Calculated properties

## InGa2N2As (No. 8)
HSE12 results
average volume per atom: 16 A^3/atom

## ScCoSi (No. 129)
MS0 results
average volume per atom: 15 A^3/atom

## WAlSe4 (No. 65)
GGA-PBEsol results
average volume per atom: 22 A^3/atom

## CaF2-type nickel disilicide, +1.5% biaxial strain in the (110) plane
optPBE-vdW results
average volume per atom: 14 A^3/atom
measured: unstrained NiSi2 (Fm-3m): volume 13.17 Å³/atom (diffraction)